Simulation summary

[HSE03] wurtzite GaP (P63mc): calculated band gap E_g = 2.0 eV; vs expt.: GaP (wurtzite, P63mc): band gap 2.13 eV (nanostructure, 4 K)
[DFT (r2SCAN)] cubic potassium tantalate, uniaxial ε_[111] = -4.5%, ε_⊥ = 0: energy difference ΔE with respect to the unstrained lattice = 30.07 meV per atom, uniaxial stress σ (positive in tension) = -17.41 GPa
[HSE06@PBE] cubic BaZrO3 (Pm-3m), +2.4% uniaxial strain along [111], other dimensions held: calculated band gap E_g = 4.9 eV; vs expt.: unstrained BaZrO3 (cubic perovskite, Pm-3m): band gap 5.3 eV
[PBE0@PBE] WTeMoO9 (P3m1): calculated smallest direct gap = 3.941 eV
[PBE+D3(BJ)] ScAuCl4 (C2/m), at a pressure of 1.5 GPa: lowest q = 0 optical phonon frequency ν_opt (minus sign if imaginary) = -83.32 cm-1
[DFT (PBEsol)] ZrPtSi2 (Pmn21), -1.5% biaxial strain in the (001) plane: calculated band gap E_g = 0.0 eV
[PET-OMat-S (machine-learned potential)] Ni3Sc (Pm-3m), with the lattice vectors of ScPt3: longitudinal sound speed in the polycrystalline material = 3.716 km/s, transverse elastic wave velocity in the polycrystal = 2.414 km/s, elastic-constant Debye temperature T_D = 312.5 K
[DFT (PBEsol)] InSc4N5 (R-3m): electron band mass = 0.36 mₑ